DFT results

Q: What does GGA-PBEsol give for InB4NAs4 in R3m (remark: without LO-TO splitting)?
A: The highest optical phonon frequency at Γ is 954 1/cm.

Task: estimate the r²SCAN result for NiGe in P2<sub>1</sub>3, No. 198.
Answer: atomic volume 13 Å³/atom
In the lab, NiGe (Pnma) shows a volume of 13.40 Å³/atom (diffraction).

Q: What does HSEsol+SOC give for CuIrHf in Cmcm, No. 63?
A: The theoretical E<sub>g</sub> is 0.0 eV.

Task: estimate the PBEsol+U result for InYOSe<sub>2</sub> in P4/nmm, No. 129.
Answer: CBM effective mass 0.16 m_e

Q: What does HSE give for ZnAg<sub>3</sub> in I4/mmm, No. 139?
A: The theoretical E<sub>g</sub> is 0.0 eV.

Task: estimate the HSE result for Sc<sub>2</sub>SiTe in R-3m, No. 166 (under biaxial strain of +2% in the (10-10) plane) (remark: without LO-TO splitting).
Answer: highest optical phonon frequency at Γ 316 1/cm

Task: estimate the GGA-PBEsol result for SnCdPb<sub>2</sub>Te<sub>4</sub> in R3m, No. 160.
Answer: lowest Γ-point phonon frequency excluding acoustic modes (imaginary reported as negative) 43.24 1/cm, mean κ<sub>lat</sub> (T = 300 K) 1.017 W/m·K, κ<sub>L</sub> perpendicular to c at 300 K 1.009 W/m·K, c-axis κ<sub>lat</sub> at 300 K 1.035 W/m·K and mean phonon thermal conductivity κ<sub>ph</sub> at 300 K, excluding phonon-isotope scattering 1.019 W/m·K

Q: What does r²SCAN give for Al<sub>8</sub>P<sub>5</sub>Sb<sub>3</sub> in Pm, No. 6 (under biaxial strain of +2.25% in the (010) plane)?
A: The atomic volume is 24 Å³/atom.

Q: What does r2SCAN+rVV10 give for SnCaS<sub>2</sub> in P4/mmm, No. 123 (under biaxial strain of +3% in the (001) plane)?
A: The atomic volume is 25 Å³/atom.

Q: What does r²SCAN give for WV<sub>2</sub> in C2/m, No. 12?
A: The θ<sub>D</sub> from the mean sound velocity is 303.6 K.

Q: What does HSE give for CuPtTi<sub>4</sub> in P4/mmm, No. 123?
A: The atomic volume is 16 Å³/atom.

Q: What does HSE give for Sn4Si3C in P3m1 (+2.25% biaxial strain in the (0001) plane, other dimensions held) (remark: without LO-TO splitting)?
A: The highest optical phonon frequency at Γ is 544 1/cm.

Q: What does LDA (VWN) give for HYSe<sub>2</sub> in R3m, No. 160?
A: The theoretical E<sub>g</sub> is 0.0 eV.

Q: What does LDA give for K<sub>2</sub>H<sub>2</sub>TeS in Cm, No. 8?
A: The theoretical E<sub>g</sub> is 0.6 eV.

Task: estimate the DD-r2SCANH result for HfCdO<sub>3</sub> in R3c, No. 161.
Answer: theoretical E<sub>g</sub> 4.9 eV

Q: What does MS2 give for HfSi in Fm-3m, No. 225?
A: The atomic volume is 19 Å³/atom.
Experimentally, HfSi (Pnma) has a volume of 16.97 Å³/atom (diffraction).